Simulation summary

Compound & Space group & Case & Method & Result & experimental value \\
\hline
Li$_2$HgPb & Fm-3m, no. 225 & - & r2SCAN+rVV10 & average volume per atom 19 Å3/atom & - \\
XA-type Fe$_2$NiAl & - & - & r2SCAN meta-GGA & shear modulus 100 GPa; modulus of elasticity 253 GPa & - \\
CaZrV$_2$O$_8$ & I-4m2, no. 119 & - & r2SCAN+rVV10 & average volume per atom 12 Å3/atom & - \\
Y2BiO2 & I4/mmm & - & r2SCAN meta-GGA & crystal density 6.90 g/cm³; energy relative to the most stable decomposition products -64 meV per atom; N(E$_F$) 0.12 per eV per atom & - \\
La$_3$GaSe$_6$ & Cmc2$_1$, no. 36 & - & r2SCAN+rVV10 & aa component of the lattice thermal conductivity tensor at 300 K (BTE with r2SCAN force constants) 2.19 W/(m·K); lattice thermal conductivity along the b axis at 300 K (BTE, r2SCAN) 1.86 W/(m·K); r2SCAN BTE lattice thermal conductivity along c at 300 K 2.35 W/(m·K); Λ$_{50}$ at 300 K (phonon BTE, r2SCAN) 53.8 nm; average LTC at 300 K excluding isotope scattering, from r2SCAN Boltzmann transport calculations 2.15 W/(m·K); Γ$_{4ph}$/Γ$_{total}$ of heat-carrying phonons at 300 K (r2SCAN, BTE) 4.6 % & - \\
LiSrSbS3 & P21/c & - & r2SCAN meta-GGA & average volume per atom 25 Å3/atom & volume = 24.18 Å³/atom (296 K, diffraction) \\
Cs$_3$PdF$_5$(100) surface & P4/mbm, no. 127 & - & r2SCAN+rVV10 & surface energy 0.3 J m⁻² & - \\
Ni3C & R-3c & - & r2SCAN meta-GGA & bulk elastic modulus 216 GPa & - \\
AcSi$_3$ & P6$_3$/mmc, no. 194 & - & r2SCAN meta-GGA & heat of formation -0.3 eV per atom & - \\
BaSr & Cmmm & - & r2SCAN meta-GGA & heat of formation 0.0 eV per atom & - \\
BaRh$_2$Si$_9$(010) surface & C2/c, no. 15 & - & r2SCAN meta-GGA & E$_{vac}$ − E$_F$ 4.4 eV & - \\
DyIr2Si2 & P4/nmm & (001) facet & r2SCAN meta-GGA & surface energy 1.9 J m⁻² & - \\
CaFe$_3$Ti$_4$O$_{12}$ & Im-3, no. 204 & - & r2SCAN+U & shear modulus 113 GPa; modulus of elasticity 288 GPa & - \\
Hf2Pd3Zn & P4mm & (112) surface & r2SCAN meta-GGA & surface energy 1.9 J m⁻² & - \\
LaCu9Ga2 & I41/amd & - & r2SCAN meta-GGA & average volume per atom 14 Å3/atom & - \\
MnIrSi & Pnma & (100) surface & r2SCAN meta-GGA & E$_{vac}$ − E$_F$ 3.9 eV & - \\